r2SCAN+U run on Ruddlesden–Popper Sr2FeO3F finished: V/N = 14.0 Å³/atom; vs observed: volume = 13.95 Å³/atom (diffraction)
r2SCAN+rVV10 run on orthorhombic PdS2 (Pbca, orthorhombic) finished: V/N = 19.1 Å³/atom; vs observed: volume = 18.99 Å³/atom (diffraction)
r2SCAN run on Bi2Cu5B4O14 (P-1, triclinic) finished: V/N = 11.9 Å³/atom
r2SCAN+rVV10 run on CaPo (Fm-3m) finished: V/N = 34.4 Å³/atom
r2SCAN+rVV10 run on CdIn4As4Se (R3m) finished: V/N = 28.2 Å³/atom
r2SCAN run on Sc3S2 (R-3m, rhombohedral) finished: V/N = 19.6 Å³/atom
r2SCAN+rVV10 run on YGa2 (P6/mmm, hexagonal) finished: V/N = 20.6 Å³/atom; vs observed: volume = 21.05 Å³/atom (diffraction)
r2SCAN run on normal spinel MgIn2S4 finished: V/N = 22.5 Å³/atom; vs observed: volume = 21.80 Å³/atom (diffraction)
r2SCAN+rVV10 run on Hf2BBi (P63/mmc) finished: V/N = 19.0 Å³/atom
r2SCAN run on PtGaSe (Pca21) finished: V/N = 18.9 Å³/atom
r2SCAN+rVV10 run on MgTeO4 (P2_1/c, monoclinic) finished: V/N = 11.1 Å³/atom
r2SCAN+rVV10 run on Y3AlO6 (R-3) finished: V/N = 12.9 Å³/atom